Calculated properties

Ni4GeSi3 (space group P21/m) was studied in DFT-PBEsol, where its electron phonon coupling lambda equals 0.21, its three lowest branches share of lambda equals 15 %, its superconducting temperature equals 0.00 K, its superconducting temperature anisotropic equals 0.00 K, its Sommerfeld coefficient with phonon enhancement equals 5.9 mJ/(K² mol of formula units) and its states of both spins at Fermi level equals 0.26 per eV per atom.
the Pd-Pt-Au-In compound PdPtAuIn (space group No. 47) was studied in DFT-r2SCAN, where its electron phonon coupling lambda equals 0.13, its three lowest branches share of lambda equals 38 %, its superconducting temperature equals 0.00 K, its superconducting temperature anisotropic equals 0.00 K, its Sommerfeld coefficient with phonon enhancement equals 1.6 mJ/(K² mol of formula units) and its states of both spins at Fermi level equals 0.15 per eV per atom.
Within DFT-r2SCAN, the Y-Ru compound Y2Ru (space group No. 140) is found to have an electron phonon coupling lambda of 0.38, a three lowest branches share of lambda of 37 %, a superconducting temperature of 0.13 K, a superconducting temperature anisotropic of 0.12 K, a superconducting temperature by McMillan's formula of 0.15 K and a superconducting temperature by Allen and Dynes formula of 0.15 K.
Within DFT-r2SCAN, Zr2SbP (space group No. 194) is found to have an electron phonon coupling lambda of 0.15, a three lowest branches share of lambda of 16 %, a superconducting temperature of 0.00 K, a superconducting temperature anisotropic of 0.00 K, a Sommerfeld coefficient with phonon enhancement of 2.9 mJ/(K² mol of formula units) and a states of both spins at Fermi level of 0.26 per eV per atom.
Within DFT-r2SCAN, CuCo2S4 (space group Fd-3m) is found to have an electron phonon coupling lambda of 0.53, a three lowest branches share of lambda of 27 %, a superconducting temperature of 2.1 K, a superconducting temperature anisotropic of 2.1 K, a superconducting temperature by McMillan's formula of 2.5 K and a superconducting temperature by Allen and Dynes formula of 2.5 K. Experiment gives it a superconducting temperature of 4.2 K (by resistivity, susceptibility and heat capacity, on a polycrystal).
Within DFT-PBEsol, low-temperature phase MnBi (space group P63/mmc) is found to have an electron phonon coupling lambda (carriers by spin, minority) of 0.19 and a transport electron phonon coupling (carriers by spin, minority) of 0.22.
Within DFT-r2SCAN, ErNi4As2 (erbium nickel arsenide) (space group No. 136) is found to have an electron phonon coupling lambda of 0.25, a three lowest branches share of lambda of 11 %, a superconducting temperature without 4f moments of 0.00 K, a superconducting temperature anisotropic without 4f moments of 0.00 K, a Sommerfeld coefficient with phonon enhancement of 12 mJ/(K² mol of formula units) and a states of both spins at Fermi level of 0.59 per eV per atom.
Within DFT-r2SCAN, the Ho-Zn compound HoZn2 (space group No. 74) is found to have an electron phonon coupling lambda of 0.45, a three lowest branches share of lambda of 30 %, a superconducting temperature without 4f moments of 0.45 K, a superconducting temperature anisotropic without 4f moments of 0.46 K, a superconducting temperature by McMillan's formula without 4f moments of 0.51 K and a superconducting temperature by Allen and Dynes formula without 4f moments of 0.52 K.